Computed values

| Crystal | Symmetry | Case | Theory | Calculated E_gap [eV] | expt. |
|---|---|---|---|---|---|
| rhombohedral zinc germanium nitride (11-20) | R3m, No. 160 | 6.4 Å thick film | BLYP | 0.77 | bulk ZnGeN2 (Pna21): band gap = 3.2 eV (powder, diffuse reflectance at room temperature) |
| tetragonal IrRu (110) | P4/mmm, No. 123 | 7.6 Å thick film | GGA-PBEsol | 0.00 | - |
| orthorhombic cesium triiodide (001) | Pnma, No. 62 | 5.0 Å thick film | HSE06@PBE | 3.02 | bulk CsI3 (Pnma): band gap = 1.79 eV (single crystal) |
| scandium phosphide | - | thin (001)-oriented layer, thickness ~11 Å, Y replacing the outermost Sc atoms | LDA | 0.00 | - |
| MgZnSe2 | P63mc | (10-10) surface, 7.2 Å film | HSE06@PBE | 2.75 | - |
| orthorhombic BCoW (001) | Pnma, No. 62 | 6.6 Å thick film | GGA-PBEsol | 0.00 | - |
| CoGa2 | P4/mmm | (001) surface, 22.8 Å film | vdW-DF-cx | 0.00 | - |
| trigonal AlGa5N6 (10-10) | P31m, No. 157 | 4.8 Å thick film | HSE06@PBE | 2.49 | - |
| orthorhombic Ni3Pt | Cmmm, No. 65 | - | optB86b-vdW | 0.00 | - |
| tungsten | - | thin (111)-oriented layer, thickness ~7 Å, Ag replacing the outermost W atoms | GGA-PBEsol | 0.00 | - |
| orthorhombic tin monoxide | Pmn2_1, No. 31 | 2D form, number of layers: 3 | HSE06@PBE | 2.46 | SnO (P4/nmm): optical gap = 4.2 eV (nanostructure, 1 layer, electron energy-loss onset) |
| rutile tin dioxide (100) | - | 11.9 Å thick film | HSE06@PBE | 2.94 | bulk SnO2 (rutile, P42/mnm): band gap = 3.7 eV |
| monoclinic O5TaV (010) | P2_1/m, No. 11 | 7.5 Å thick film | GGA-PBE | 1.68 | - |
| argutite (germania) | - | (001) slab, 7.2 Å thick film | HSE06@PBE | 2.32 | bulk GeO2 (rutile, P42/mnm): band gap = 4.68 eV (10 K, optical absorption) |
| monoclinic Sb2Se5Sn2 (010) | Cm, No. 8 | 5.9 Å thick film | r²SCAN | 1.38 | - |
| Sn3Ge5S3Se5 | Pm | sheet, 2 layers | HSE06@PBE | 1.06 | - |
| triclinic ordered Mg0.75Zn0.25Sn0.5Ge0.5N2 | P1, No. 1 | - | HSE06@PBE | 2.53 | - |
| monoclinic ordered Ge1.5Si1.5N4 | Pm, No. 6 | - | GGA-PBEsol | 3.14 | - |
| zinc-blende gallium phosphide | - | - | HSE06@PBE | 2.22 | band gap = 2.26 eV (cubic, 300 K) |
| trigonal AgSe2Y (11-20) | P3m1, No. 156 | 4.1 Å thick film | HSE06@PBE | 2.85 | - |
| germanium monosulfide | - | 2D form | optB86b-vdW | 1.31 | - |
| half-Heusler CoSbZr | F-43m, No. 216 | - | GGA-PBE | 1.06 | - |
| monoclinic zinc metastannate (100) | C2/m, No. 12 | 6.3 Å thick film | HSE06@PBE | 2.21 | ZnSnO3 (phase not stated): band gap = 3.5 eV (1e+20 carriers per cm³) |
| PdCo3Si8 | Cmmm | - | r2SCAN+rVV10 | 0.00 | - |